DFT results

aluminum monotelluride in R3m, at 2 gigapascals by rev-vdW-DF2 (remark: without LO-TO splitting) → highest Γ-point phonon frequency 443 cm-1
TaMoSi in Cmcm by HSEsol+SOC → density of states N(E) averaged over approximately E_F ± 0.2 eV 0.375 states/eV per atom
Cd₂Al in Cmmm, constrained to the Zn₂Al lattice by r2SCAN meta-GGA → density of states N(E) averaged over approximately E_F ± 0.2 eV 0.272 states/eV per atom
Ag2CrO2 in P-3m1 by HSE06 hybrid DFT → lowest zone-center optical phonon frequency (negative if imaginary) 32.92 cm-1
AlBPSb in P3m1, under biaxial strain of +1% in the (0001) plane by r2SCAN+D3(BJ) → strain energy per atom 2.525 meV atom⁻¹, half-trace of the in-plane stress tensor (compression negative) 2.247 GPa
Ca₂Pt₃Sn in R-3m by r2SCAN meta-GGA → bulk resistivity at room temperature 16.8 μΩ·cm
Pt₂AgGa₂ in P-3m1 by AM05 → density of states N(E) averaged over approximately E_F ± 0.2 eV 0.344 states/eV per atom
antiferrodistortive strontium titanate by PBEsol0 → theoretical band-gap energy 4.07 eV; vs lab value: band gap 3.26 eV (perovskite, single crystal, 3 K, optical absorption)
Ba₂CaBi₂ in P-3m1 by HSE06 hybrid DFT → theoretical band-gap energy 0.42 eV
Sr2OPo in P4/nmm, +3% shear strain between [001] and [110] by r2SCAN+D3(BJ) → average high-frequency dielectric constant 5.283, long-wavelength refractive index n_∞ averaged over polarisation directions 2.299
Nb₂Pt in I4/mcm by PET-OMat-S (machine-learned potential) → lowest zone-center optical phonon frequency (negative if imaginary) 83.21 cm-1
silver thiophosphate in Pmn2₁ by HSE06 hybrid DFT → theoretical band-gap energy 2.30 eV; vs lab value: optical gap 2.43 eV (at room temperature, by diffuse reflectance)
WO3 in Pm-3m by DFT (PBEsol) → V/N 13.7 Å^3/atom; vs lab value: WO3 (P21/c): volume 13.24 Å³/atom (diffraction)
KYTe₂ in R3m by DFT (PBEsol) → V/N 34.6 Å^3/atom
LiSrCuCl3F3 in P1 by TM (remark: not the ground state) → magnetic moment per atom 0.22 Bohr magnetons per atom
LuScAu₂O₆ in P2/m by HISS+SOC → theoretical direct band gap 2.746 eV
stannite Ag₂CoSnS₄, (100) biaxial strain, ε_∥ = +1.6%, ε_⊥ = 0 by vdW-DF → magnetic moment per atom 0.00 Bohr magnetons per atom
FrAgHgS₂ in I-4m2 by r2SCAN meta-GGA (remark: without LO-TO splitting) → highest Γ-point phonon frequency 239 cm-1
ordered Hf₀.₂Zr₀.₈ in I4/m by HSE06 hybrid DFT → theoretical band-gap energy 0.00 eV
MgPO₃ in R-3 by r2SCAN meta-GGA → mass per unit volume 3.649 g/cm^3, mean nearest-neighbour (NN) spacing 1.818 angstrom, unit cell dimension a 5.092 angstrom, length of lattice vector c 12.56 angstrom, average nearest-neighbor distance at the 6-coordinate P site 1.905 angstrom
CaSr3S4 in P4/mmm by rSCAN → hole effective mass (harmonic mean over directions) 0.552 m₀
rutile tin dioxide in P4₂/mnm, under biaxial strain of -0.75% in the (100) plane by PBEsol+D3(BJ)-ATM+SOC → V/N 12.0 Å^3/atom; vs lab value: unstrained SnO2 (P42/mnm): volume 11.92 Å³/atom (diffraction)
BaIrGe₂ in R-3m by HSE06 hybrid DFT → density of states N(E) averaged over approximately E_F ± 0.2 eV 0.535 states/eV per atom, mean Fermi speed 4.987 10⁵ m/s, Hill shear modulus 34.31 GPa, Young's modulus (Voigt–Reuss–Hill average) 90.64 GPa, elastic stiffness constant C11 165.8 GPa, elastic stiffness constant C12 85.61 GPa
Sc₂PBi in P6₃/mmc by PET-OMAD-S (machine-learned potential) → V/N 21.7 Å^3/atom
Ti₃MoWAl in I4/mmm by HSE06 hybrid DFT → K_0 162 GPa
Ti₃Mo₃Ge₂Si in P-62m, -2% [0001] uniaxial strain by r2SCAN meta-GGA → V/N 15.3 Å^3/atom
lanthanum tantalate in I4₁/a by DFT (PBEsol) → theoretical band-gap energy 4.61 eV
1T-tin diselenide in P-3m1, at 2 gigapascals by DFT-LDA → V/N 23.3 Å^3/atom; vs lab value: SnSe2 (P-3m1) at ambient pressure: volume 25.64 Å³/atom (diffraction)
BaInAl in I4/mmm by optB88-vdW → density of states N(E) averaged over approximately E_F ± 0.2 eV 0.612 states/eV per atom
BaCaPCl in R3m by ωB97X → V/N 31.1 Å^3/atom
boron sulfide in Cmc2₁ by r2SCAN+D3(BJ) → theoretical direct band gap 2.339 eV
Cd₅ZnSSe₅ in R3, under biaxial strain of +0.5% in the (0001) plane by HSE06 hybrid DFT → lowest zone-center optical phonon frequency (negative if imaginary) 40.10 cm-1